We ran revTPSS on Pb2AlTaO6 (space group P4/mmm) and found that its V/N is 12.3 Å³ per atom.

We ran GGA-PBE on BIn$_{2}$NbV$_{3}$ (space group Fd-3m) and found that its maximum site-projected spin moment is 0.000 Bohr magnetons.

Measurements on ZnIn2S4 (hexagonal, P63mc) find a band gap of 2.4 eV (powder, UV-vis diffuse reflectance). We ran HSE on cubic zinc indium sulfide (space group Fd-3m) and found that its calculated minimum direct band gap is 2.608 eV.

When CInNbSc (space group P-6m2) is calculated with PET-OMat-S (machine-learned potential), the V/N is 17.1 Å³ per atom.

When AlB3P4 (space group Imm2) is calculated with r2SCAN+D3(BJ), the mass per unit volume is 2.116 g/cc, the mean NN distance is 1.911 Å, the a is 3.343 Å, the b is 14.42 Å, the unit-cell parameter c is 5.969 Å and the mean first-shell distance at the P site is 1.913 Å.

When a sheet of HfSn2Se6 is calculated with optB88-vdW, the electron affinity is 6.22 eV.

When a sheet of NbTe2 is calculated with SevenNet-l3i5 (machine-learned potential), the mean 2D Young's modulus is 30.68 N/m.

We ran r²SCAN on L12 Al$_{3}$Lu and found that its V/N is 18.2 Å³ per atom.

When CaNiO$_{7}$V$_{2}$ (space group Pmmn) is calculated with PBE+U, the formation energy is -2.22 eV per atom.

In the lab, SnO2 (P42/mnm) shows a band gap of 3.6 eV (bulk). When SnO2 (space group P6222) is calculated with HSEsol, the calculated minimum direct band gap is 3.541 eV.

When C$_{8}$PbSi$_{7}$ (space group P3m1) is calculated with GFN1-xTB (tight binding), the hole effective mass m$_{h}$* harmonically averaged over directions is 1.524 m_e.

When As$_{2}$IrZn (space group R3m) is calculated with MACE-MPA-0 (machine-learned potential), the stiffness matrix element C44 is 7.29 GPa, the Poisson's ratio from the Hill-averaged bulk and shear moduli is 0.436, the isotropic aggregate V$_{P}$ is 2.923 km s⁻¹, the v$_{t}$ (polycrystal) is 0.981 km s⁻¹ and the elastic-constant Debye temperature T$_{D}$ is 118.1 K.

We ran MACE-MPA-0 (machine-learned potential) on Al$_{2}$CoNi$_{2}$ (space group I4/mmm) and found that its formation energy is -0.49 eV per atom.

We ran PBE+D3 on CdSe$_{4}$Zn$_{3}$ (space group P3m1) and found that its V/N is 24.6 Å³ per atom.

When Ga$_{4}$Se$_{3}$Te (space group P3m1) is calculated with PBE+D3(BJ) (remark: without LO-TO splitting), the highest optical phonon frequency at Γ is 296 cm⁻¹.

When NbS$_{8}$W$_{3}$ (space group P-6m2) (at 1.5 GPa) is calculated with r²SCAN (remark: doubtful), the DOS near E$_{F}$ (about ±0.4 eV) is 0.180 states/eV per atom.